First-principles data

Formula & Space group & Theory & Volume per atom [Å³ per atom] & observed \\
\hline
MgIn2CuAl3Ge2 & Amm2 & HSE06 hybrid DFT & 18.8 & - \\
Ca4Cu2S5O & C2/m & DFT (PBEsol) & 18.8 & - \\
Mg2Zn4Se4TeS & Cm & r2SCAN meta-GGA & 24.3 & - \\
LuHOSe & P21/m & r2SCAN meta-GGA & 15.9 & - \\
Ra2LuMoO6 & Fm-3m & r2SCAN meta-GGA & 14.8 & - \\
Sc2RhZn & P4/mmm & DFT (PBEsol) & 17.2 & - \\
CoNiAuCuN & Pmmm & SevenNet-0 (machine-learned potential) & 11.6 & - \\
K2CdGeSe4 & I-42m & DFT (PBEsol) & 26.7 & - \\
ZnWO4 & P2_1/c & r2SCAN meta-GGA & 11.1 & ZnWO4 (P2/c): volume = 11.03 Å³/atom (diffraction) \\
AgCu5 & Cmmm & EAM (force field) & 12.8 & - \\
TaVIrCo2 & Cmmm & DFT (PBEsol) & 12.8 & - \\
Mg2Au9 & C2/m & EAM (force field) & 17.5 & - \\